[MS2] C2H6Cu in P21/c: calculated band gap = 0.00 eV
[LDA (VWN)] h-BN, -3.6% uniaxial strain along [1-100]: calculated band gap = 3.43 eV [observed: unstrained BN (hexagonal, P63/mmc): band gap = 6.4 eV (approximate)]
[r²SCAN] ScAgCu2F8 in I-4, tetragonal, +3.6% biaxial strain in the (001) plane, other dimensions held: calculated band gap = 0.63 eV
[HSE] CoNi3 in P-6m2, hexagonal, +0.5% biaxial strain in the (0001) plane: calculated band gap = 0.00 eV
[r2SCAN+D3(BJ)] Sn4S2Se5Te in P3m1: calculated band gap = 0.00 eV
[r²SCAN] MoCr3Al2C2 in P3m1, trigonal, +1% biaxial strain in the (10-10) plane: calculated band gap = 0.00 eV
[rev-vdW-DF2] C10H4Cl5NO2S in P-1, triclinic: calculated band gap = 2.02 eV
[HSE] Li2BeSiTe4 in P1, triclinic, +3% biaxial strain in the (001) plane: calculated band gap = 1.30 eV
[rMGGAC] CSe2 in P42/mnm: calculated band gap = 2.94 eV
[r2SCAN+D3(BJ)] C14H24Si2 in C2/m, monoclinic: calculated band gap = 4.89 eV
[HSE06+D3] C18H22Al2O4Se2 in P-1, triclinic, at 3 GPa: calculated band gap = 4.48 eV
[LDA (VWN)] ZrAu5Ag2 in I4/mmm, tetragonal, on the lattice of ZrPd5Ag2: calculated band gap = 0.00 eV
[r²SCAN] GdAgOS in P4/nmm, tetragonal, on the lattice of GdAgOSe: calculated band gap = 1.43 eV
[PBEsol+SOC] TiIrCoPt in F-43m, cubic: calculated band gap = 0.00 eV
[rVV10] 2H-TaSe2 in P63/mmc, -2.4% uniaxial strain along [1-100]: calculated band gap = 0.00 eV [observed: unstrained TaSe2 (P63/mmc): band gap = 0 eV (a metal, no gap)]
[PBEsol+DMFT] Fe3Mo in Pm-3n, cubic, on the lattice of CrFe3: calculated band gap = 0.00 eV